We ran HSE06 on cubic AuRbCsI in F-43m, no. 216 and found that its theoretical band gap is 3.47 eV.
We ran r²SCAN+SOC on HgSn2ZnTe4 in C2/m and found that its density of states within about 0.2 eV of the Fermi level is 0.388 states/eV per atom.
We ran PBEsol on trigonal AgYSe2 in P-3m1, no. 164 and found that its elastic constant C13 is 46.08 GPa, its elastic constant C33 is 118.1 GPa, its elastic constant C44 is 14.59 GPa, its Poisson's ratio (Hill average) is 0.353, its longitudinal speed of sound in a polycrystal is 3.893 km/s and its transverse speed of sound in a polycrystal is 1.857 km/s.
We ran PET-MAD-S 1.6 (machine-learned potential) on trigonal Hg2Zn2SeTe3 in P3m1, no. 156 (under biaxial strain of -2.4% in the (10-10) plane) and found that its volume is 29.8 Å³/atom.
When Ti2Rh2AsP in P-4m2 (on the lattice of Zr2Rh2AsP) is calculated with r2SCAN (remark: doubtful), the static dielectric constant is 29.0.
We ran rev-vdW-DF2 on SnPtS4 in P-3m1 (remark: without LO-TO splitting) and found that its highest zone-center phonon is 343 cm-1.
We ran LC-ωPBE+SOC on orthorhombic AlInAsP in P222_1, no. 17 and found that its theoretical band gap is 6.03 eV.
We ran SevenNet-l3i5 (machine-learned potential) on tetragonal SnCoCa in P4/nmm, no. 129 (remark: without LO-TO splitting) and found that its highest zone-center phonon is 178 cm-1.
We ran HSE06 on famatinite (Cu3SbS4) (+2% uniaxial deformation along [100], cell otherwise fixed) (remark: doubtful) and found that its theoretical band gap is 0.79 eV. Experiment gives unstrained Cu3SbS4 (famatinite, I-42m) a band gap of 0.74 eV (298 K).
When hexagonal RbBrF2 in P6_3/mmc, no. 194 ([0001]–[1-100] shear strain: +1.5%) is calculated with HSE06+BSE, the binding energy of the lowest direct exciton is 3.674 eV and the energy of the lowest bright exciton is 3.072 eV.
We ran Hartree-Fock+SOC on orthorhombic RhLiF4 in Cmmm, no. 65 (+1.2% [010] uniaxial strain) and found that its lowest optical phonon at the zone centre (negative if imaginary) is 84.05 cm⁻¹.
We ran r2SCAN on cubic PdPtYLa in F-43m, no. 216 and found that its formation energy is -1.01 eV/atom.
We ran HSE06 on tetragonal SnIn4GeS2 in I-4, no. 82 and found that its theoretical band gap is 0.36 eV.
We ran r2SCAN on orthorhombic Pt4CrHf in Pmmm, no. 47 (remark: not the ground state) and found that its density of states within about 0.2 eV of the Fermi level is 0.694 states/eV per atom, its spin polarisation near the Fermi level is 36.05 % and its largest spin moment on one atom is 3.054 μB.
We ran r²SCAN+rVV10 on rhombohedral Al4Ir in R-3m, no. 166 and found that its density of states within about 0.2 eV of the Fermi level is 0.387 states/eV per atom.
We ran rigid-ion Morse (force field) on rhombohedral Sn2AlCuO6 in R3, no. 146 (P = 8 GPa) (remark: without LO-TO splitting) and found that its highest zone-center phonon is 858 cm-1.
When rhombohedral RhPbF6 in R-3, no. 148 is calculated with r2SCAN (remark: without LO-TO splitting), the highest zone-center phonon is 553 cm-1.
When monoclinic Ga2ZnGeN4 in Pm, no. 6 (in the ZnAl2GeN4 lattice) is calculated with r2SCAN, the static dielectric constant is 9.6.
We ran r²SCAN+D4 on rhombohedral Sb2S2Te in R-3m, no. 166 (under biaxial strain of +0.75% in the (0001) plane) and found that its energy relative to the unstrained cell is 0.933 meV/atom and its mean in-plane stress, positive in tension is 0.729 GPa.
When hexagonal Zn3Ni2Zr in P6/mmm, no. 191 is calculated with HSE06, the density of states within about 0.2 eV of the Fermi level is 0.516 states/eV per atom.
We ran PET-MAD-S 1.6 (machine-learned potential) on tetragonal La3O4Cl in P4/mmm, no. 123 (remark: doubtful: the cell is unstable against strain in DFT) and found that its elastic constant C11 is 133.4 GPa, its elastic constant C12 is 50.24 GPa, its elastic constant C13 is 24.20 GPa, its elastic constant C33 is 85.65 GPa and its elastic constant C44 is 0.24 GPa.
When Bi4P2Se3 in P-3m1 is calculated with r²SCAN+D3(BJ), the electron effective mass is 0.13 m_e.
We ran HSE06 on Na3PS4 in Pmn21 (on the lattice of Ag3PS4) and found that its theoretical band gap is 3.65 eV. Measurements on unstrained Na3PS4 (P-421c) find a band gap of 4.05 eV (powder, UV-vis diffuse reflectance).
We ran r²SCAN+rVV10 on trigonal PtSn3S6Se2 in P3m1, no. 156 (+2.4% uniaxial deformation along [11-20], cell otherwise fixed) and found that its theoretical smallest direct gap is 1.446 eV.